At the DFT-r2SCAN level, AuHO$_{2}$ (space group Pnma) (pressurized to 10 GPa) shows a cell volume per atom of 9.9 A^3/atom.
According to DFT-PBE, fluorite-type PtGa2 (space group Fm-3m) has a stiffness matrix element C44 of 27.28 GPa, a Hill-averaged Poisson ratio of 0.407, a longitudinal sound speed in the polycrystalline material of 3.679 km/s, a transverse sound velocity v$_{t}$ of the polycrystalline aggregate of 1.455 km/s and a θ$_{D}$^el of 187.0 K.
According to vdW-DF, AlN$_{6}$Sc$_{2}$Y$_{3}$ (space group P2/m) (remark: doubtful) has an electron effective mass m* of 0.26 m0.
According to DFT-PBE, N$_{3}$Nb$_{2}$Ti (space group C2/m) (Immm-ordered) has a unit-cell edge length a of 5.331 angstrom, a unit cell dimension b of 9.328 angstrom, a c-axis lattice parameter of 5.337 angstrom, a density of 7.333 g/cm³ and a mean distance to the closest neighbouring atom of 2.150 angstrom.
At the PET-OMat-S+D3(BJ) (machine-learned potential) level, wurtzite AsIn shows a softest optical mode frequency at q = 0 (negative if unstable) of 36.36 cm⁻¹.
According to revTPSS, B$_{6}$Mo$_{2}$Ta (space group P6/mmm) has a density of states within about 0.2 eV of the Fermi energy of 0.479 states/eV per atom.
At the DFT-PBEsol level, Gd$_{2}$In (space group P6$_{3}$/mmc) shows an E$_{f}$ of -0.43 eV/atom.
According to PET-OMAD-S (machine-learned potential), As$_{6}$GaIn$_{5}$ (space group Pm) has an E$_{f}$ of -0.21 eV/atom.
At the DFT-PBEsol level, Ga4PAsSb2 (space group Cm) (-0.8% biaxial strain in the (001) plane) shows a cell volume per atom of 24.5 A^3/atom.
At the WC level, AlAuF$_{12}$Pt$_{2}$ (space group P-1) shows a calculated E$_{g}$ (direct) of 1.030 eV.
According to PBE+U, infinite-layer FeO$_{2}$Sr (magnetic ordering: ferromagnetic) has a magnetic moment per atom of 1.00 Bohr magnetons per atom.
At the PW91 level, HfSi$_{4}$Ti$_{3}$ (space group Pmmm) (applied [001]–[100] shear of +6.75%) shows a calculated band gap of 0.00 eV.
At the DFT-PBEsol level, B$_{4}$C$_{4}$ScSr (space group P4/m) shows a density of states within about 0.2 eV of the Fermi energy of 0.123 states/eV per atom.
At the DFT-r2SCAN level, monoclinic BaBiO$_{3}$ (space group C2/m) ((001) in-plane biaxial strain of +1%) shows a longest Bi–neighbour distance in the first coordination sphere of 2.314 angstrom and a perpendicular strain ε$_{⊥}$ along the (001) normal of -0.926 %.
At the PBE+D3(BJ) level, AsBiTe$_{2}$ (space group P3m1) shows a unit-cell edge length a of 4.219 angstrom, a c-axis lattice parameter of 22.96 angstrom, a density of 7.589 g/cm³ and a mean distance to the closest neighbouring atom of 2.946 angstrom.
According to rev-vdW-DF2, ClGa$_{2}$Sb (space group P-6m2) has a cell volume per atom of 28.4 A^3/atom.
At the DFT-PBEsol level, AlInN$_{4}$Sc$_{2}$ (space group Pmmm) (pressurized to 5 GPa) shows a unit-cell edge length a of 3.078 angstrom, a unit cell dimension b of 4.426 angstrom, a c-axis lattice parameter of 6.228 angstrom, a density of 5.630 g/cm³, a mean distance to the closest neighbouring atom of 2.136 angstrom and a min. Sc–1NN distance of 2.158 angstrom.
According to DFT-PBEsol, GeHfNi (space group F-43m) ((001)-plane biaxial strain: +2%, cell clamped out of plane) has an energy relative to the unstrained structure of 14.04 meV per atom and a mean in-plane stress (negative in compression) of 6.757 GPa.
According to DFT-PBE, AgBaCuO$_{5}$Y (space group P4mm) has a unit-cell edge length a of 3.975 angstrom, a c-axis lattice parameter of 7.960 angstrom, a density of 6.306 g/cm³, a mean distance to the closest neighbouring atom of 2.161 angstrom, a min. Y–1NN distance of 2.422 angstrom and a longest Y–neighbour distance in the first coordination sphere of 2.429 angstrom.
According to GFN1-xTB (tight binding), O$_{8}$Ti$_{3}$Zr (space group C222) ((100) in-plane biaxial strain of -2.4%) has an energy relative to the unstrained structure of 7.769 meV per atom and a mean in-plane stress (negative in compression) of -4.895 GPa.
According to HSE03, a 2D sheet of HfSSe (remark: doubtful: the result may owe much to the strain of another method's geometry) has a calculated band gap of 1.20 eV.
According to EAM (force field), CoFe$_{2}$Ni$_{2}$Pt$_{5}$ (space group P4mm) ((100) in-plane biaxial strain of -0.5%) has an energy relative to the unstrained structure of 0.533 meV per atom and a mean in-plane stress (negative in compression) of -1.349 GPa.
According to DFT-PBEsol, NaLaTi2O6 (space group P4/mmm) (-2.4% uniaxial strain along [010]) has a unit-cell edge length a of 3.822 angstrom, a c-axis lattice parameter of 7.857 angstrom, a density of 5.119 g/cm³, a mean distance to the closest neighbouring atom of 2.069 angstrom, a min. La–1NN distance of 2.642 angstrom and a longest La–neighbour distance in the first coordination sphere of 2.745 angstrom.
According to DFT-HSE06, zinc blende GaP has a calculated band gap of 2.34 eV. Experiment gives it a band gap of 2.26 eV (300 K).